Computed values

## cubic perovskite cesium cadmium bromide [Pm-3m]
DFT-r2SCAN results
atomic volume: 34.0 Å^3/atom
experimental value: volume 30.28 Å³/atom (diffraction)

## hexagonal Ti3Ru4B3 [P63mc]
DFT-PBEsol results
atomic volume: 11.8 Å^3/atom

## ZrBeB [P-6m2]
DFT-PBE results
atomic volume: 11.7 Å^3/atom

## Al2NbO5F [C2/m]
r2SCAN+D4 results
atomic volume: 11.0 Å^3/atom

## monoclinic LiAlSiO4 [Pc]
DFT-PBE results
atomic volume: 11.9 Å^3/atom
experimental value: LiAlSiO4 (Pna21): volume 11.54 Å³/atom (diffraction)

## hexagonal MnCoGe [P63mc]
DFT-r2SCAN results
atomic volume: 12.8 Å^3/atom

## orthorhombic CaLuScO4 [Pmc21]
DFT-r2SCAN results
atomic volume: 12.5 Å^3/atom

## monoclinic Cu2SnBr6 [C2/m]
r2SCAN+rVV10 results
atomic volume: 28.1 Å^3/atom

## rhombohedral potassium niobate (KNbO3) [R-3]
DFT-r2SCAN results
atomic volume: 15.2 Å^3/atom
experimental value: KNbO3 (P4mm): volume 12.98 Å³/atom (diffraction)

## tetragonal Pb2MgBr2F4 [P4mm]
r2SCAN+rVV10 results
atomic volume: 22.7 Å^3/atom

## orthorhombic KNi4Se4 [Cmmm]
DFT-r2SCAN results
atomic volume: 22.3 Å^3/atom

## cubic SmCd3 [Fm-3m]
DFT-r2SCAN results
atomic volume: 23.2 Å^3/atom